First-principles data

Within PBE, SnCo2Ag (space group F-43m) is found to have a magnetic moment of 0.7 μB per atom. Within PBE, MnFeNi2 (space group P4/mmm) (-2% biaxial strain in the (001) plane) is found to have a calculated band gap of 0.0 eV. Within PBE, PbRuBa2O6 (space group P4/mmm) (uniaxially strained by +1.2% along [100]) is found to have a calculated band gap of 0.0 eV. BP (space group P63/mmc) was studied in r2SCAN (remark: doubtful: it includes the strain energy of another functional's geometry), where its E − EZB equals 1337 meV atom⁻¹. Within PW91, cubic barium ruthenate is found to have an electronic DOS in a window of about ±0.2 eV centered on the Fermi energy of 0.469 states/eV per atom, a spin polarisation in the vicinity of the Fermi level of -4.42 % and a max. atomic spin moment ms of 1.246 μB. Within PBE, zinc metasilicate (space group Ibam) is found to have a formation energy of -2.2 eV/atom. Experimentally, ZnSiO3 (phase not stated) has a formation enthalpy of -294.6 kcal/mol (298 K). zirconium germanate (space group Cmmm) was studied in PBE+U, where its calculated band gap equals 1.3 eV. Within PBEsol, beta-NaFeO2-type zinc germanium nitride (sheared by +1.5% between the [001] and [010] axes) is found to have an effective mass of electrons of 0.18 mₑ. Within PBE+D3(BJ), SnVS4 (space group P-3m1) (remark: doubtful) is found to have an electronic DOS in a window of about ±0.2 eV centered on the Fermi energy of 0.302 states/eV per atom and a spin polarisation in the vicinity of the Fermi level of 90.76 %. GeSi2C3 (space group P63mc) was studied in GFN1-xTB (tight binding), where its calculated band gap equals 2.5 eV. Ga4P3F3 (space group C2) was studied in PET-MAD-S 1.6 (machine-learned potential), where its formation energy equals -1.2 eV/atom. tetragonal Ba-122 was studied in PBE (remark: doubtful), where its volume per atom equals 20 Å³/atom. Experimentally, BaFe2As2 (I4/mmm) has a volume of 20.43 Å³/atom (293 K, diffraction). A nanosheet of Mg2H2O3 (+0.75% equibiaxial in-plane strain) was studied in PBEsol, where its height difference Δz between the highest and lowest atoms equals 6.426 Å, its minimum first-shell distance around O equals 0.968 Å and its maximum distance from O to its first-shell neighbors equals 2.155 Å. Within PBE, a nanosheet of SnZrSe2Te2 is found to have an electronic DOS in a window of about ±0.2 eV centered on the Fermi energy of 0.263 states/eV per atom. Within PET-OMat-S+D3(BJ) (machine-learned potential), ordered HgSe0.5Te0.5 (space group P-4m2) (sheared by +5.4% between the [110] and [001] axes) (remark: without LO-TO splitting) is found to have a top zone-centre optical mode of 151 cm-1. PdPtGeSi (space group P21/m) (using the PtNiGeSi cell parameters) was studied in AM05, where its calculated band gap equals 0.0 eV. Within revPBE, ordered Ge0.25Si0.75O2 (space group P2/m) is found to have an effective mass of electrons of 0.43 mₑ. ScSrGeH (space group P-6m2) was studied in LDA (remark: without LO-TO splitting), where its top zone-centre optical mode equals 866 cm-1. ordered Sn1.5Ge1.5N4 (space group R3) was studied in PET-OMat-S (machine-learned potential) (remark: without LO-TO splitting), where its top zone-centre optical mode equals 780 cm-1. GaCu2Ag3Ni2 (space group Pmmm) was studied in WC, where its DOS at EF equals 0.311 states/eV per atom. Within HSE06@PBE, a sheet of GaS (+1% uniaxial strain in its plane, at right angles to a shortest lattice vector) is found to have a calculated smallest valence-to-conduction band gap at the same k-point of 3.229 eV. Within r2SCAN, lead tellurite (space group P21/m) is found to have a unit-cell parameter a of 4.400 Å, a unit-cell edge length b of 5.650 Å, a unit-cell parameter c of 7.133 Å, a volumetric mass density of 7.191 g cm⁻³, a nearest-neighbor distance averaged over all atoms of 2.001 Å and a β angle of the conventional unit cell of 94.53 degrees. When PbTeO3 (matthiasweilite, triclinic, P-1) is measured, the density is 7.314 g/cm³ (X-ray density). Within PBEsol, Zr2Hf3O4N (space group R3m) is found to have a formation energy of -2.3 eV/atom. Within PBEsol, NbHfSi2C4 (space group P3m1) (uniaxially strained by +1.5% along [0001]) is found to have a unit-cell parameter a of 3.254 Å, a unit-cell parameter c of 22.11 Å, a volumetric mass density of 6.155 g cm⁻³, a nearest-neighbor distance averaged over all atoms of 1.961 Å, a minimum first-shell distance around Hf of 2.076 Å and a maximum distance from Hf to its first-shell neighbors of 2.295 Å.